Calculated properties

## MnO (space group R-3m, rhombohedral), V_{Mn}⁰, biaxially strained by -3.6% in the (0001) plane, cell of 28 atoms
DFT-LDA results
calculated widest gap near the Fermi level: 0.652 eV
calculated gap between filled and empty levels: 0.000 eV
experiment: undoped MnO (Fm-3m): band gap 3.6 eV

## Hf2Ti2C3N (space group R-3m), (11-20) surface, 4.7 Å film
MACE-MPA-0 (machine-learned potential) results
surface energy: 3.08 J/m2